[GFN1-xTB (tight binding)] orthorhombic SnSi3C2Ge2 (space group Pmm2): mean atomic volume = 17.0 Å³/atom
[AM05] trigonal Zn3SnO4 (space group P3m1): mean atomic volume = 13.4 Å³/atom
[PBEsol] hcp Ru, biaxially strained by -0.75% in the (10-10) plane: mean atomic volume = 13.2 Å³/atom [measured: unstrained Ru (P63/mmc): volume = 13.57 Å³/atom (diffraction)]
[PET-OMAD-S (machine-learned potential)] tetragonal La2Sb (space group I4/mmm): mean atomic volume = 31.7 Å³/atom [measured: volume = 32.32 Å³/atom (diffraction)]